First-principles data

| Compound | Symmetry | System | Theory | Remark | Result | experiment |
|---|---|---|---|---|---|---|
| B2 Ga2 P5 Sb1 | Cm | - | r2SCANh+SOC | doubtful | calculated minimum direct energy gap 1.385 eV | - |
| rubidium sodium indium chloride Rb2NaInCl4 | P2/m | in the unit cell of Rb2NaInBr4 | N12-SX | - | calculated minimum direct energy gap 4.344 eV | - |
| Ge7 S2 Se1 Te4 | R3m | - | DFT-LDA | - | calculated minimum direct energy gap 0.389 eV | - |
| gallium selenide Ga2Se3 | I41md | biaxial ε∥ = +1.2%, (001) plane | DD-RSH-CAM | - | calculated minimum direct energy gap 3.295 eV | unstrained Ga2Se3 (α, sphalerite, F-43m): smallest direct gap 2.1 eV |
| Nb-Pt-Ga compound NbPtGa | F-43m | ε_[001] = +1%, uniaxial | MS-PBEl | - | calculated minimum direct energy gap 0.605 eV | - |
| Br1 H1 Se1 Tl2 | P21/m | +2.4% biaxial strain in (001), no Poisson relaxation | DFT (r2SCAN) | - | calculated minimum direct energy gap 1.995 eV | - |
| calcium vanadium oxide CaV2O6 | C2/m | biaxial ε∥ = -4.5%, (001) plane | DFT (r2SCAN) | - | calculated minimum direct energy gap 3.399 eV | - |
| ceria (CeO2) | Fm-3m | biaxial ε∥ = -4.5%, (110) plane | r2SCAN0+SOC | - | calculated minimum direct energy gap 4.799 eV | unstrained CeO2 (fluorite, Fm-3m): smallest direct gap 3.37 eV (powder, diffuse reflectance) |
| As1 Ga1 Se4 | P-42c | - | r2SCAN+D3(BJ) | - | calculated minimum direct energy gap 1.302 eV | - |
| strontium aluminum oxide SrAl4O7 | C2/c | biaxial ε∥ = -1%, (001) plane | vdW-DF2 | - | calculated minimum direct energy gap 4.043 eV | SrAl4O7 (C2/c): optical gap 5.11 eV (powder, doped with 15% Dy3+, combustion synthesis, UV absorption) |
| aluminum bismuth oxide AlBiO3 | C2/m | biaxial ε∥ = -1%, (001) plane | hybrid DFT (HSE06) | - | calculated minimum direct energy gap 4.154 eV; ΔE vs. the undeformed cell 1.304 meV per atom; average of the two in-plane principal stresses (tension taken as positive) -1.666 GPa | - |
| barium titanium oxide BaTiO3 | R-3 | in the unit cell of BaZrO3 | hybrid DFT (HSE06) | - | calculated minimum direct energy gap 5.193 eV | unstrained BaTiO3 (P4mm): smallest direct gap 3.05 eV (298 K, optical absorption) |
| copper aluminum chloride CuAlCl4 | I-4 | - | DFT-LDA | - | calculated minimum direct energy gap 2.810 eV | CuAlCl4 (P-42c): optical gap 4.39 eV (powder, diffuse reflectance) |
| cristobalite-type BAsO4 | I-4 | - | GW (G0W0 from r2SCAN) | - | calculated minimum direct energy gap 8.479 eV | - |
| As2 B7 P3 Sb2 | R3m | - | GW (G0W0 from r2SCAN) | - | calculated minimum direct energy gap 2.057 eV | - |
| Hf-Os-Ir-Al compound HfOsIrAl | F-43m | - | B3LYP | - | calculated minimum direct energy gap 1.250 eV | - |